First-principles data

| Crystal | Symmetry | System | Functional | Remark | Result | experimental value |
|---|---|---|---|---|---|---|
| Zn6S5Se | Pm | neutral S interstitial, 24-atom cell | r2SCAN | - | computed width of the largest electronic gap close to EF 1.875 eV; computed HOMO-LUMO energy gap ΔEHL 1.875 eV | - |
| Cs2SiF6 | Fm-3m | - | r2SCAN+D3(BJ)-ATM | - | computed width of the largest electronic gap close to EF 8.093 eV; computed HOMO-LUMO energy gap ΔEHL 8.093 eV | - |
| Ga6NP2As3 | #5 | neutral H_i, supercell of 36 atoms | r2SCAN+D3(BJ)-ATM+SOC | - | computed width of the largest electronic gap close to EF 0.812 eV; computed HOMO-LUMO energy gap ΔEHL 0.000 eV | - |
| Rb2NaMnH6 | P-3m1 | - | HISS | doubtful | computed width of the largest electronic gap close to EF 3.554 eV | - |
| Ag4TeO4S | P213 | I substituting for S, 1 in 4 | HISS | doubtful | computed width of the largest electronic gap close to EF 1.284 eV | - |
| Ga8PAs7 | #121 | - | LDA | - | computed width of the largest electronic gap close to EF 0.467 eV; computed HOMO-LUMO energy gap ΔEHL 0.467 eV | - |
| LiHAlPO5 | P-1 | neutral Al vacancy (site 2 of 2), 36-atom cell | HSE06 | doubtful: the run may have ended in a false, metastable or unconverged electronic or spin state | computed width of the largest electronic gap close to EF 5.803 eV; computed HOMO-LUMO energy gap ΔEHL 0.000 eV | - |
| barium indium oxide (Ba2In2O5) | #25 | - | r2SCANh | - | computed width of the largest electronic gap close to EF 1.687 eV; computed HOMO-LUMO energy gap ΔEHL 1.687 eV | Ba2In2O5 (Ima2): optical gap = 2.94 eV (at an unstated temperature, by diffuse reflectance spectroscopy, on a polycrystal) |
| wolframite-type scandium orthoniobate | - | Sn_Nb, 1 out of 8 | HISS | - | computed width of the largest electronic gap close to EF 4.768 eV; computed HOMO-LUMO energy gap ΔEHL 0.242 eV; net μ_spin per cell 1 μ_B; maximum site-projected spin moment 0.404 μ_B | undoped ScNbO4 (monoclinic wolframite-type, P2/c): band gap = 4.8 eV (powder, UV-vis diffuse reflectance) |
| HfSn3S7Se | #8 | As_S (site 5 of 7), 1 out of 14 | r2SCAN+D3(BJ) | - | computed width of the largest electronic gap close to EF 0.337 eV; computed HOMO-LUMO energy gap ΔEHL 0.337 eV | - |
| LaCuS2 | P21/c | - | HSE06 | - | computed width of the largest electronic gap close to EF 2.295 eV; computed HOMO-LUMO energy gap ΔEHL 2.295 eV | - |
| Y2Sc2GaN5 | #160 | P_N (next to 3 Ga and 3 Y), 1 out of 15 | M06 | - | computed width of the largest electronic gap close to EF 2.015 eV; computed HOMO-LUMO energy gap ΔEHL 2.015 eV | - |